Computed values

Calculations on Na2Mg2O3(011) surface in P21/c with r2SCAN meta-GGA yield a surface energy of 1.05 J/m2.

With r2SCAN+rVV10, we obtain for Hf2ZnN(130) surface in Cmcm a surface energy of 2.23 J/m2.

With Boltzmann equation in PET-MAD, on a structure that the potential relaxed and DFT didn't, with Si's mass set to 74, we obtain for Ag2ZnSiSe4 in I-4 (temperature: 300, grain: 20, mass of: Si, mass: 74.0) a share of the lattice thermal conductivity that is tunnelling between modes at 300 K by the Boltzmann equation in a learned potential, with one element's mass changed of 25.07 %, a share of the heat-carrying phonons' scattering that is by four-phonon collisions at 300 K by the Boltzmann equation in a learned potential, with one element's mass changed of 27.3 %, a free path beyond which half of the heat is carried at 300 K by the Boltzmann equation in a learned potential, with one element's mass changed of 4.1 nm, a lattice thermal conductivity along a at 300 K by the Boltzmann equation in a learned potential, with one element's mass changed of 0.60 W/(m K), a lattice thermal conductivity along b at 300 K by the Boltzmann equation in a learned potential, with one element's mass changed of 0.60 W/(m K) and a lattice thermal conductivity along c at 300 K by the Boltzmann equation in a learned potential, with one element's mass changed of 0.49 W/(m K).

With HSE06 hybrid DFT, we obtain for Tm2SnTe in I41/amd (remark: 4f levels left out) a calculated band gap of 0.00 eV.

Calculations on Lu6WO12 in R-3 with r2SCAN meta-GGA yield a shear modulus of 75 GPa and a Young's modulus of 196 GPa.

Calculations on La4Ga3Ge in Pmm2 with r2SCAN, from the Fermi surface yield a mean plasma frequency of 2.25 eV.

When SrHBr (P4/nmm) is measured, the volume is 21.99 Å³/atom (diffraction). With r2SCAN+rVV10, we obtain for strontium hydride bromide (SrHBr) in P4/nmm a volume of 21.3 Å³/atom.

Calculations on Zr2Be2Hg in P4/mbm with r2SCAN meta-GGA yield a formation energy of -0.30 eV/atom.

With the Bethe-Salpeter equation for an X-ray absorption spectrum (on r2SCAN's bands), we obtain for LaCO in C2/m a cross-section at the first peak of the O K edge by the Bethe-Salpeter equation of 1.30 Mb.

Calculations on Be2PN3 in Cmc21 with r2SCAN meta-GGA yield a calculated band gap of 5.53 eV.

Calculations on TaMo3 in Pm-3n with G₀W₀@r2SCAN yield a lifetime of electrons at 2 eV by G0W0 of 10.0 fs, an inelastic mean free path of electrons at 2 eV by G0W0 of 3.2 nm, an inelastic mean free path of electrons at 5 eV by G0W0 of 0.7 nm, a lifetime of holes at 2 eV by G0W0 of 6.5 fs and an inelastic mean free path of holes at 2 eV by G0W0 of 1.5 nm.

Calculations on Mo2GaC MAX phase in P63/mmc with r2SCAN, at 300 K with vibrations yield a volume at 300 K with vibrations by r2SCAN of 13.35 Å³ per atom.